{"compound": "cubic HfO2", "space_group": "Fm-3m", "method": "PET-OMat-S+D3(BJ) (machine-learned potential)", "volume [Å³/atom]": 11, "experimental value": "volume 11.15 Å³/atom (diffraction)"}
{"compound": "ordered Mg₀.₂₅Cd₀.₅Zn₀.₂₅O", "space_group": "R3m", "method": "SevenNet-0 (machine-learned potential)", "volume [Å³/atom]": 15}
{"compound": "CdI2-type TiTe₂", "system": "+1% biaxial strain in the (0001) plane", "method": "PBE+D3(BJ)", "strain normal to the (0001) plane [%]": -0.635}
{"compound": "CoFe₂Pt₄Ni₅", "space_group": "Pmm2", "method": "LDA", "density of states within about 0.4 eV of the Fermi level [states/eV per atom]": 1.154, "spin polarisation near the Fermi level [%]": -49.60, "largest spin moment on one atom [μB]": 2.849}
{"compound": "InBSb₂", "space_group": "P4̄m2", "method": "revPBE", "remark": "doubtful: it includes the strain energy of another functional's geometry", "formation energy [eV/atom]": 0.4}
{"compound": "TiNbS₄", "space_group": "Cmmm", "method": "GGA-PBEsol", "volume [Å³/atom]": 19}
{"compound": "Mg₃Al₂N₄", "space_group": "C2/c", "system": "-1.2% uniaxial strain along [100]", "method": "r²SCAN", "longest distance from Mg to its first shell of neighbours [Å]": 2.689}
{"compound": "HfTi₂Mo₃N₆", "space_group": "P3m1", "method": "PET-OMAD-S (machine-learned potential)", "elastic constant C44 [GPa]": 197.1, "Poisson's ratio (Hill average)": 0.258, "longitudinal speed of sound in a polycrystal [km/s]": 7.712, "transverse speed of sound in a polycrystal [km/s]": 4.407, "elastic Debye temperature [K]": 677.1}
{"compound": "ZrTi₂N₃", "space_group": "C2/m", "system": "C2/m order", "method": "GGA-PBEsol", "density of states within about 0.4 eV of the Fermi level [states/eV per atom]": 0.408, "energy relative to the Immm order [meV/atom]": -6.939}
{"compound": "SnO₂", "system": "sheet, +2% uniaxial strain in its plane, at right angles to a shortest lattice vector", "method": "HSE", "electron affinity [eV]": 5.2}
{"compound": "ordered W₀.₅Mo₀.₅Se₀.₂₅Te₁.₇₅", "space_group": "Pm", "system": "+2% biaxial strain in the (001) plane, other dimensions held", "method": "PBE+D3(BJ)", "density of states within about 0.4 eV of the Fermi level [states/eV per atom]": 0.341, "energy relative to the unstrained cell [meV/atom]": 11.04, "mean in-plane stress, positive in tension [GPa]": 3.502}
{"compound": "MnBi₂Se₄", "space_group": "C2/m", "method": "GGA-PBEsol", "lattice constant a [Å]": 13.06, "lattice constant b [Å]": 4.021, "lattice constant c [Å]": 15.04, "density [g/cm³]": 7.349, "mean distance to the nearest neighbour [Å]": 2.684, "β of the conventional cell [°]": 115.5, "experimental value": "a = 13.357, b = 4.073, c = 15.301 Å (single crystal, 4.2 K, single-crystal neutron diffraction, on the paper's own axes)"}
{"compound": "NiAs-type NbS", "space_group": "P6₃/mmc", "system": "+1% biaxial strain in the (0001) plane", "method": "MS2", "density of states within about 0.2 eV of the Fermi level [states/eV per atom]": 0.636, "mean Fermi velocity [10⁵ m/s]": 5.659, "energy relative to the unstrained cell [meV/atom]": 2.047, "mean in-plane stress, positive in tension [GPa]": 2.736}
{"compound": "wurtzite InN", "space_group": "P6₃mc", "method": "AM05", "remark": "doubtful", "elastic constant C44 [GPa]": 48.35, "Poisson's ratio (Hill average)": 0.319, "Vickers hardness (empirical estimate) [GPa]": 8.241, "longitudinal speed of sound in a polycrystal [km/s]": 5.458, "transverse speed of sound in a polycrystal [km/s]": 2.814, "elastic Debye temperature [K]": 376.1, "experimental value": "nanoindentation hardness 8.8 GPa (295 K, nanoindentation on the basal faces), Debye temperature 660 K (calorimetric, fit over narrow temperature range, heat capacity Debye fit); InN (P63mc): C44 55 GPa (film, grazing-incidence inelastic x-ray scattering)"}
{"compound": "BaAl2SnO6", "space_group": "P4/mmm", "method": "r²SCAN", "lattice constant a [Å]": 3.801, "lattice constant c [Å]": 7.379, "density [g/cm³]": 6.323, "mean distance to the nearest neighbour [Å]": 2.005}
{"compound": "NbWCo₄", "space_group": "P6̄m2", "method": "PET-OMat-S (machine-learned potential)", "bulk modulus [GPa]": 215}
{"compound": "CdSiSbCl", "space_group": "P3m1", "method": "rev-vdW-DF2", "formation energy [eV/atom]": 0.0}
{"compound": "CsCl-type PdLi", "space_group": "Pm3̄m", "method": "LDA", "volume [Å³/atom]": 12, "experimental value": "volume 13.19 Å³/atom (diffraction)"}
{"compound": "Ru2Au2CdGe", "space_group": "P-6m2", "method": "GGA-PBEsol", "remark": "doubtful: it includes the strain energy of another functional's geometry", "formation energy [eV/atom]": 0.3}
{"compound": "rock-salt MgO", "method": "r²SCAN", "remark": "doubtful: it includes the strain energy of another functional's geometry", "formation energy [eV/atom]": -3.0, "experimental value": "formation enthalpy -601.6 kJ/mol"}
{"compound": "fluorite-type PtSn₂", "method": "PW91", "density of states within about 0.2 eV of the Fermi level [states/eV per atom]": 0.357, "mean Fermi velocity [10⁵ m/s]": 9.086}
{"compound": "Y₂Te₂S", "system": "sheet", "method": "HSE", "calculated band gap [eV]": 1.4}
{"compound": "Li₄VH₄", "space_group": "I4/m", "method": "SevenNet-l3i5 (machine-learned potential)", "remark": "not the ground state; doubtful: it relaxed to a cell whose proportions differ from the given one's by over 8%", "formation energy [eV/atom]": -0.2}
{"compound": "CsAgO", "space_group": "I4/mmm", "system": "started as I-4m2", "method": "GGA-PBE", "calculated band gap [eV]": 1.4}
{"compound": "wurtzite InSb", "system": "-0.8% biaxial strain in the (0001) plane", "method": "MACE-MPA-0+D3(BJ) (machine-learned potential)", "energy relative to the unstrained cell [meV/atom]": 1.285, "mean in-plane stress, positive in tension [GPa]": -0.752}
{"compound": "InB₃N₄", "space_group": "Pmm2", "method": "PBE+D3(BJ)", "volume [Å³/atom]": 11}
{"compound": "SnMoS₂Se₂", "space_group": "P3m1", "method": "PBE+D3(BJ)", "density of states within about 0.2 eV of the Fermi level [states/eV per atom]": 0.250}
{"compound": "TaWSe₄", "space_group": "P6̄m2", "method": "rev-vdW-DF2", "density of states within about 0.2 eV of the Fermi level [states/eV per atom]": 0.434}
{"compound": "Ga2CS", "space_group": "R3m", "system": "-1% uniaxial strain along [0001]", "method": "HSE06@PBE", "calculated band gap [eV]": 1.8}
{"compound": "CoPtCu₆", "space_group": "P6̄m2", "system": "+1.5% biaxial strain in the (0001) plane, other dimensions held", "method": "EAM (force field)", "energy relative to the unstrained cell [meV/atom]": 5.360, "mean in-plane stress, positive in tension [GPa]": 4.603}
{"compound": "Ta₆HfSiC₄", "space_group": "P6̄m2", "method": "PW91", "density of states within about 0.4 eV of the Fermi level [states/eV per atom]": 0.540}
{"compound": "GaAlPBi", "space_group": "Ima2", "method": "PET-OMat-S (machine-learned potential)", "shear modulus (Hill average) [GPa]": 28.17, "Young's modulus (Hill average) [GPa]": 71.38, "highest zone-centre vibration of the computed cell [cm⁻¹]": 407.0, "energy relative to the Pmm2 order [meV/atom]": 13.93, "Poisson's ratio (Hill average)": 0.267, "longitudinal speed of sound in a polycrystal [km/s]": 4.114}